Calculated properties

- ordered Ba0.5Ca0.5BiO2I in Amm2: r2SCAN volume 24 Å³/atom
- AuLuSi in P6_3mc: PBEsol bulk modulus 118 GPa
- Al2Zr6P in P-62m: LDA (remark: doubtful: it includes the strain energy of another functional's geometry) formation energy -0.6 eV/atom
- NaKRbAs in F-43m: HSE06 electron effective mass 0.12 m_e
- CsCP in R3m: LAK electron effective mass 1.30 m_e
- AgZnVO4 in I-4, +0.8% biaxial strain in the (100) plane: r2SCAN calculated smallest direct gap 2.600 eV
- NiTiP in P-6m2: PBEsol elastic constant C13 108.6 GPa, elastic constant C33 210.6 GPa, elastic constant C44 95.50 GPa, Drude plasma energy (mean over directions) 4.074 eV, Drude plasma energy (in the basal plane) 3.740 eV, Drude plasma energy (along c) 4.669 eV
- platinum in Cmcm: SG4 volume 15 Å³/atom [measured: Pt (Fm-3m): volume = 15.08 Å³/atom (diffraction)]